Computed values

CuAcO2 (R-3m, #166) | r2SCAN+rVV10 | mean atomic volume: 20 Å3/atom
LuTeI (Pmmn, #59) | r2SCAN+rVV10 | mean atomic volume: 36 Å3/atom
Rh3Te2 (Cmcm, #63) | DFT-r2SCAN | mean atomic volume: 18 Å3/atom; vs experiment: volume 17.70 Å³/atom (diffraction)
rocksalt gadolinium monosulfide | DFT-r2SCAN | mean atomic volume: 22 Å3/atom
Tm3Cu3In3N (P-6, #174) | DFT-r2SCAN | mean atomic volume: 19 Å3/atom
CsMoO2F3 (Imma, #74) | DFT-r2SCAN | mean atomic volume: 18 Å3/atom; vs experiment: volume 17.89 Å³/atom (diffraction)
Pb2TeO5 (C2/c, #15) | r2SCAN+rVV10 | mean atomic volume: 15 Å3/atom; vs experiment: volume 14.66 Å³/atom (diffraction)
LiCaBi (Pnma, #62) | DFT-r2SCAN | mean atomic volume: 26 Å3/atom
Zr2Ru3Ir (P6_3/mmc, #194) | DFT-r2SCAN | mean atomic volume: 16 Å3/atom
RhPtSb2 (P-3m1) | BEEF-vdW | mean atomic volume: 21 Å3/atom
Ca4Sb2BrCl (I-4m2, #119) | DFT-r2SCAN | mean atomic volume: 31 Å3/atom
Ba2FeSnO6 (I4/mmm, #139) | r2SCAN+U | mean atomic volume: 13 Å3/atom
Na9Li19Si7O28 (P1, #1) | DFT-r2SCAN | mean atomic volume: 10 Å3/atom
Ba3Dy2O5Cl2 (I4/mmm, #139) | DFT-r2SCAN | mean atomic volume: 20 Å3/atom
MgMoO3 (C2/m, #12) | DFT-r2SCAN | mean atomic volume: 11 Å3/atom
CsCu2Cl3 (Cmcm) | r2SCAN+rVV10 | mean atomic volume: 24 Å3/atom; vs experiment: volume 26.35 Å³/atom (diffraction)